Ni3Rh, slab model of the (100) surface, about 8 Å thick ({0001} on the underlying hexagonal axes), with Pd for the outermost Ni by MGGAC -> density of states within about 0.2 eV of the Fermi energy 0.689 states/eV per atom, spin polarization around the Fermi energy -31.97 %, largest atomic spin magnetic moment 1.002 Bohr magnetons
(11-20)-oriented In2Ag3Au3 surface in P3m1, 5.9 Å film by HSE (remark: doubtful) -> density of states within about 0.2 eV of the Fermi energy 0.370 states/eV per atom
(100)-oriented AlPdRhZr surface in I-4m2, 8.3 Å film by AM05 -> density of states within about 0.2 eV of the Fermi energy 0.626 states/eV per atom
SnMn3 in P63/mmc by HSE -> density of states within about 0.2 eV of the Fermi energy 0.389 states/eV per atom, spin polarization around the Fermi energy -25.82 %, largest atomic spin magnetic moment 3.583 Bohr magnetons [experimental value: ordered moment = 3 μB (for Mn, by neutron diffraction)]